First-principles data

| formula | symmetry | system | functional | remark | V/N [Å3/atom] | expt. |
|---|---|---|---|---|---|---|
| MgPb4SSe4 | I4/m | - | PBEsol | - | 26 | - |
| Ca3ZrTiRuO9 | Amm2 | - | PBEsol | doubtful | 12 | - |
| CdHg4Se3STe | C222_1 | ε_biax = +1% in the (010) plane | PET-MAD-S 1.6 (machine-learned potential) | - | 30 | - |
| Sr2HfSnSe6 (strontium hafnium tin selenide) | P4mm | - | r2SCAN | - | 29 | - |
| C6H10Br2N2Pt | P2_1/c | P = 4 GPa | optB88-vdW | - | 10 | C6H10Br2N2Pt (P21/c) at ambient pressure: volume 12.18 Å³/atom (190 K, diffraction) |
| intermetallic W9Nb2 | C2/m | - | PET-OMAD-S (machine-learned potential) | - | 16 | - |
| LuInO3 (lutetium indium oxide) | R3c | - | HSE06 | - | 13 | - |
| Pb5Se2S2Te | Immm | - | PBEsol | - | 28 | - |
| Zr2CrAg | P4/mmm | - | N12 | - | 18 | - |
| V2Al | I4/mcm | - | PBEsol | - | 14 | - |
| intermetallic CuAg3Al3 | R3m | - | PET-OMat-S (machine-learned potential) | - | 16 | - |
| Bi2SSe2 | R3m | - | r2SCAN+D3(BJ) | - | 28 | - |